1. SrAg3Si2 in P6/mmm: PBEsol (remark: without LO-TO splitting) top optical phonon 271 cm-1
2. rock salt CaO in Fm-3m, +3% uniaxial strain along [110]: PBEsol (remark: without LO-TO splitting) top optical phonon 293 cm-1; vs experiment: unstrained CaO (Fm-3m): highest zone-centre phonon 295 cm⁻¹ (infrared dielectric response)
3. BaEu4Ca in P4/mmm: SevenNet-0 (machine-learned potential) (remark: without LO-TO splitting) top optical phonon 109 cm-1
4. TaPtRhZn in I-4m2: SevenNet-l3i5 (machine-learned potential) (remark: without LO-TO splitting) top optical phonon 175 cm-1